Computed values

We ran hybrid DFT (HSE06) on PdLaAs [P6₃/mmc] (remark: without LO-TO splitting) and found that its ω_max(Γ) is 205 cm^-1.
We ran DFT (PBEsol) on Ca₄N₂ClI [P6̄m2] (uniaxially strained by -3% along [112̄0]) (remark: without LO-TO splitting) and found that its ω_max(Γ) is 500 cm^-1.
When 2H-MoTe₂ [P6₃/mmc] (uniaxially strained by -0.5% along [112̄0]) is calculated with rev-vdW-DF2 (remark: without LO-TO splitting), the ω_max(Γ) is 284 cm^-1. In the lab, unstrained MoTe2 (P63/mmc) shows a highest zone-centre phonon of 290 cm⁻¹ (micro-Raman).
When TiW₂Ta [C2/m] is calculated with EAM (force field) (remark: without LO-TO splitting), the ω_max(Γ) is 285 cm^-1.
When Mg₄SSe₂Te [P4̄m2] (uniaxially strained by +1.6% along [110]) is calculated with DFT (PBEsol) (remark: without LO-TO splitting), the ω_max(Γ) is 329 cm^-1.
We ran PET-OMAD-S (machine-learned potential) on Al₂GaP₃ [Imm2] (remark: without LO-TO splitting) and found that its ω_max(Γ) is 433 cm^-1.
We ran DFT (PBEsol) on In₂Se [P3̄m1] (biaxially strained by -1.5% in the (112̄0) plane, cell otherwise fixed) (remark: without LO-TO splitting) and found that its ω_max(Γ) is 138 cm^-1.
We ran DFT (r2SCAN) on Cd₂Sn₂As₂BiSb [C2] (uniaxially strained by -1.2% along [100]) (remark: without LO-TO splitting) and found that its ω_max(Γ) is 203 cm^-1.
We ran MACE-MPA-0 (machine-learned potential) on Ru2PtNi [Pmm2] (remark: without LO-TO splitting) and found that its ω_max(Γ) is 186 cm^-1.
We ran DFT (r2SCAN) on Ti₄N₃ [Cmmm] (uniaxially strained by -0.75% along [010]) (remark: without LO-TO splitting) and found that its ω_max(Γ) is 632 cm^-1.
We ran PET-MAD-S 1.6 (machine-learned potential) on CuAgTa₂ [P4mm] (remark: without LO-TO splitting) and found that its ω_max(Γ) is 180 cm^-1.
When wurtzite InSb [P63mc] (+1.5% uniaxial strain along [0001], other dimensions held) is calculated with DFT (PBEsol) (remark: without LO-TO splitting), the ω_max(Γ) is 172 cm^-1. As measured, unstrained InSb (zinc blende, F-43m) has a highest zone-centre phonon of 180 cm⁻¹ (Raman spectroscopy).
We ran PET-OMAD-S (machine-learned potential) on CuTi₃ [Pm3̄n] (remark: without LO-TO splitting) and found that its ω_max(Γ) is 265 cm^-1.
When MoTaSi₄C₆ [P3m1] is calculated with MACE-MPA-0 (machine-learned potential) (remark: without LO-TO splitting), the ω_max(Γ) is 736 cm^-1.
When Rh₄Ti [I4/m] is calculated with DFT (PBEsol) (remark: without LO-TO splitting), the ω_max(Γ) is 234 cm^-1.
When Zn₂SrF₆ [P3̄1m] (uniaxially strained by -2% along [11̄00]) is calculated with DFT (r2SCAN) (remark: without LO-TO splitting), the ω_max(Γ) is 452 cm^-1.
When Cs2SrCdBi2 [P-4m2] is calculated with DFT (r2SCAN) (remark: without LO-TO splitting), the ω_max(Γ) is 138 cm^-1.
When anti-CdI2-type Ti₂O (shear strain of +1.5% between the [112̄0] and [11̄00] directions) is calculated with hybrid DFT (HSE06) (remark: without LO-TO splitting), the ω_max(Γ) is 506 cm^-1.
When Li5Cl4F [R-3m] is calculated with DFT (r2SCAN) (remark: without LO-TO splitting), the ω_max(Γ) is 450 cm^-1.
When In₂Mg₂O₅ [R3m] is calculated with MACE-MPA-0 (machine-learned potential) (remark: without LO-TO splitting), the ω_max(Γ) is 643 cm^-1.
We ran DFT (r2SCAN) on AlIn₃N₃Sb [P3m1] (remark: without LO-TO splitting) and found that its ω_max(Γ) is 713 cm^-1.
We ran r2SCAN+rVV10 on PbZnSSe [P63mc] (at 1 GPa) (remark: without LO-TO splitting) and found that its ω_max(Γ) is 267 cm^-1.
We ran DFT (PBEsol) on Ta₂TiC₂ [Immm] (at the lattice parameters of HfTa₂C₂) (remark: without LO-TO splitting) and found that its ω_max(Γ) is 637 cm^-1.
When ZnCoMn₂ [P4mm] is calculated with HSEsol (remark: without LO-TO splitting), the ω_max(Γ) is 256 cm^-1.
We ran DFT (r2SCAN) on SrAlGaB2O7 [R3] (+1.5% biaxial strain in the (0001) plane) (remark: without LO-TO splitting) and found that its ω_max(Γ) is 1267 cm^-1.
When Pb₂SeTe [P4/nmm] is calculated with HISS (remark: without LO-TO splitting), the ω_max(Γ) is 127 cm^-1.
When PdHf₂Mg₂ [I4/mmm] is calculated with DFT (r2SCAN) (remark: without LO-TO splitting), the ω_max(Γ) is 246 cm^-1.
When LuMo5 [P4/mmm] (-1% uniaxial strain along [100]) is calculated with PET-OMAD-S (machine-learned potential) (remark: without LO-TO splitting), the ω_max(Γ) is 250 cm^-1.
When IrCsS₂ [R3̄m] is calculated with MACE-MPA-0 (machine-learned potential) (remark: without LO-TO splitting), the ω_max(Γ) is 327 cm^-1.
When LuAlO₃ [P6̄m2] is calculated with DFT (PBEsol) (remark: without LO-TO splitting), the ω_max(Γ) is 751 cm^-1.
We ran DFT (PBEsol) on GaKSe₂ [I4/mcm] (remark: without LO-TO splitting) and found that its ω_max(Γ) is 271 cm^-1.
We ran hybrid DFT (HSE06) on ZnCd₃S₃Te [R3m] (remark: without LO-TO splitting) and found that its ω_max(Γ) is 272 cm^-1.